- Al₃PAsSb (Cm): DFT (PBEsol) (remark: doubtful) hole mass (harmonic mean over directions) 0.404 m_e
- Mg2VO4 (Fd-3m), no spin: r2SCAN meta-GGA lattice constant a 8.318 Å, density 3.776 g/cm³, mean distance to the nearest neighbour 1.888 Å [observed: Mg2VO4 (spinel, Fd-3m): a = 8.386 Å, density = 3.66 g/cm³ (X-ray density)]
- MnCdTe2 (R3m), spins alternating (0001) planes: DFT (PBEsol) computed band gap 0.41 eV [observed: MnCdTe2 (alloy, F-43m): band gap = 2.1 eV (293 K, optical absorption edge)]
- NbW₄ (Fmmm), uniaxial ε_[010] = -3%, ε_⊥ = 0: DFT (PBEsol) mean distance to the nearest neighbour 2.691 Å, shortest distance from Nb to its first shell of neighbours 2.691 Å, longest distance from Nb to its first shell of neighbours 2.795 Å
- Na2MgSe2 (Ibam), -1.2% uniaxial strain along [001]: PET-OMat-S (machine-learned potential) energy relative to the unstrained cell 0.334 meV/atom, uniaxial stress, positive in tension -0.338 GPa
- Ti₂PtPdSi₂ (Pmn2₁), +2% biaxial strain parallel to (100): PET-OMAD-S (machine-learned potential) volume 14.7 Å³/atom
- CsRbSiBrI5 (Imm2), +2.4% biaxial strain in the (001) plane, other dimensions held: HSE06@PBE computed band gap 1.25 eV
- Cd₄SnSiO₈ (P2/m): DFT (PBE) computed smallest direct gap 0.548 eV
- Sb₄S₃SeTe₂, ultrathin sheet, uniaxial Δa/a_0 = +2%, with a the shortest lattice vector: DFT (PBEsol) (remark: doubtful) ionization potential 5.27 eV
- CuSn₄ (Ccce), +1.5% biaxial strain parallel to (010): DFT (PBE) longest distance from Sn to its first shell of neighbours 3.398 Å, strain normal to the (010) plane -1.480 %
- Ru₃VO₆ (R3): rev-vdW-DF2 (remark: doubtful) volume 10.2 Å³/atom
- cotunnite-type BaH₂: r2SCAN meta-GGA elastic Debye temperature 261.4 K